## ordered Ge0.125Si0.875 in Cm, -1.6% biaxial strain in the (001) plane
GFN1-xTB (tight binding) results
volume: 21.9 A^3/atom

## La2Rh in R-3m
TM results
volume: 30.2 A^3/atom

## Ba2HfZrN4 in I-4
PBEsol results
volume: 18.7 A^3/atom

## CaAg2In in Fm-3m
r2SCAN+SOC results
volume: 21.4 A^3/atom

## CaBi2ZrO6 in R3, at 4.5 GPa
PBEsol results
volume: 14.1 A^3/atom

## SrGa4O7 in C2/c, +0.8% uniaxial strain along [001]
r2SCAN results
volume: 14.3 A^3/atom
experimental value: unstrained SrGa4O7 (C2/c): volume 14.11 Å³/atom (diffraction)

## ordered Mg0.4Zn0.6S0.2Se0.8 in R3m, -1.6% biaxial strain in the (10-10) plane
r2SCAN+D3(BJ) results
volume: 22.6 A^3/atom

## InGa4Sb5 in R3m, -1.2% biaxial strain in the (0001) plane
PBEsol results
volume: 29.2 A^3/atom

## KRbMg3GeP4 in P2, -1.2% uniaxial strain along [001]
PBEsol results
volume: 24.4 A^3/atom

## HfIrCoIn in Imm2
HSE06 results
volume: 16.5 A^3/atom

## Au2PdCuIn2 in P-4m2
r2SCAN+SOC results
volume: 20.0 A^3/atom

## KAuS in Cmcm
PBEsol results
volume: 26.6 A^3/atom
experimental value: volume 26.89 Å³/atom (diffraction)